With PBEsol, we obtain for PdPbF6 [R-3] (+2% biaxial strain in the (0001) plane) (remark: doubtful: two programs disagree under PBEsol) a V/N of 16.7 Å3/atom.

Calculations on MgRu4Zr [F-43m, #216] with LDA yield a Poisson's ratio νH in the Hill approximation of 0.401, a vL (polycrystal) of 5.610 km/s, a shear sound speed (polycrystalline) of 2.282 km/s and a θD from the mean sound velocity of 309.1 K.

With WC, we obtain for Ba3MgN [Pm-3m, #221] an E_f of -0.22 eV/atom.

Calculations on HfW [P21/m, #11] (in the TiW lattice) with HSE06 yield a D(E) averaged from about 0.2 eV below to about 0.2 eV above EF of 0.645 states/eV per atom and a ⟨vF⟩ of 5.255 10⁵ m/s.

With PBEsol, we obtain for Al3Ca [Fm-3m, #225] (remark: without LO-TO splitting) a top zone-centre optical mode of 274 cm-1.

Calculations on CsRb2Au3P2 [R-3m] with PBEsol+D3 (remark: doubtful: it includes the strain energy of another functional's geometry) yield an E_f of -0.41 eV/atom.

As measured, Au2Si2Sr (I4/mmm) has a volume of 19.36 Å³/atom (diffraction). With PET-MAD-S 1.6 (machine-learned potential), we obtain for Au2Si2Sr [I4/mmm, #139] a V/N of 19.9 Å3/atom.

As measured, unstrained Ga2Te3 (F-43m) has a band gap of 1.1 eV (298 K). With LDA, we obtain for Ga2Te3 [I41md, #109] ((001) plane strained biaxially by +1.5%) a theoretical band gap of 0.84 eV.

With PET-OMat-S+D3(BJ) (machine-learned potential), we obtain for ordered Hf0.5Ti0.5O2 [I41md, #109] a V/N of 11.5 Å3/atom.

Calculations on MgSeTe4Zn4 [Imm2, #44] with r2SCAN yield a softest optical mode frequency at q = 0 (negative if unstable) of 42.22 cm-1, an average high-frequency dielectric constant of 6.955 and a polarization-averaged long-wavelength refractive index of 2.637.

When unstrained Co2FeGa (Fm-3m) is measured, the volume is 11.80 Å³/atom (diffraction). Calculations on Heusler Co2FeGa ((001) plane strained biaxially by +0.8%) with PBEsol yield a V/N of 11.3 Å3/atom.

Calculations on PdPtY2 [Fm-3m, #225] with PBEsol yield an E_f of -1.03 eV/atom.

Calculations on BaCa2S3 [Immm, #71] with PET-OMat-S (machine-learned potential) yield an E_f of -2.01 eV/atom.

Calculations on Pd2Sc2Zn [Immm, #71] (in the Sc2Ni2Zn lattice) with HISS yield a D(E) averaged from about 0.2 eV below to about 0.2 eV above EF of 0.434 states/eV per atom.

Calculations on ordered Si0.5Ge0.5O2 [P1, #1] (pressure: 6 GPa) with HSE06 yield a theoretical band gap of 6.62 eV.

Calculations on CNTaTi [P-6m2, #187] with PBEsol yield a net magnetic moment μ of 0.04 μB per atom.

Calculations on F6LiNaSn [P312, #149] with PBEsol yield a bulk modulus B of 49 GPa.

Calculations on AsCuGa2Se2 [I-4m2, #119] with PET-MAD-S 1.6 (machine-learned potential) yield an E_f of -0.52 eV/atom.

With r2SCAN, we obtain for AlBa3Ga2La3Si3 [C2, #5] (in the Ca3La3AlGa2Si3 lattice) (remark: without LO-TO splitting) a top zone-centre optical mode of 375 cm-1.

Calculations on AgS2Sc [P-4m2, #115] with HSE06 yield a theoretical minimum direct band gap of 3.457 eV and a harmonic average of the effective mass of holes over crystal directions of 1.086 m_e.

Calculations on Lu3N4Nb [Cmmm, #65] with PBEsol yield a D(E) averaged from about 0.2 eV below to about 0.2 eV above EF of 0.243 states/eV per atom, a modulus of rigidity (Hill average) of 167.7 GPa, a VRH-averaged elastic modulus E of 402.2 GPa, a Poisson's ratio νH in the Hill approximation of 0.199, a vL (polycrystal) of 6.217 km/s and a shear sound speed (polycrystalline) of 3.810 km/s.

With PBEsol+SOC, we obtain for GaGeMn2 [Fm-3m, #225] a D(E) averaged from about 0.2 eV below to about 0.2 eV above EF of 1.092 states/eV per atom, a maximum atom-resolved spin moment of 2.913 Bohr magnetons and a highest atom-resolved orbital moment mL in absolute value of 0.044 Bohr magnetons.

Calculations on ClHIK [Pm, #6] with MACE-MPA-0 (machine-learned potential) yield a V/N of 38.5 Å3/atom.

With r²SCANh, we obtain for Hg6STe5 [C222, #21] (remark: doubtful: the k-points may have missed a band edge, or a crossing of bands) a theoretical minimum direct band gap of 0.162 eV.

Calculations on AlAuZr [F-43m, #216] with MS2 yield an E_f of -0.62 eV/atom.

With rVV10, we obtain for Mo2S8TaW [P3m1, #156] ((0001) plane strained biaxially by +0.5%) a softest optical mode frequency at q = 0 (negative if unstable) of 16.51 cm-1.

Calculations on COZr2 [R-3m, #166] (uniaxial [0001] strain of +0.5%) with r2SCAN yield a basal-plane ρλ of 9.540 10⁻¹⁶ Ω m², a ρ × λ parallel to the c axis of 29.35 10⁻¹⁶ Ω m², an E_strained − E_unstrained of 0.255 meV per atom and a longitudinal stress in uniaxial tension (+) or compression (−) of 1.298 GPa.

With PBEsol+DMFT, we obtain for AgCu4Rh [P4/mmm, #123] a largest screened d-shell local moment in the paramagnetic phase of 0.206 Bohr magnetons, a maximum short-time (τ = 0) d-shell moment of 1.169 Bohr magnetons and a quasiparticle mass renormalization of 1.193.

With MACE-MPA-0+D3(BJ) (machine-learned potential), we obtain for ordered GaTe0.5Se0.5 [R3m, #160] a bulk modulus B of 32 GPa.

With HSE06, we obtain for CaMgAu2Ga [F222] a D(E) averaged from about 0.4 eV below to about 0.4 eV above EF of 0.378 states/eV per atom and a maximum phonon frequency at Γ (simulation cell) of 263.2 cm-1.

With PBEsol, we obtain for AlLuSi2 [P-3m1, #164] an E_f of -0.41 eV/atom.

Calculations on BaGe2Li2Mg2 [R-3m, #166] with SOGGA yield a D(E) averaged from about 0.2 eV below to about 0.2 eV above EF of 0.144 states/eV per atom.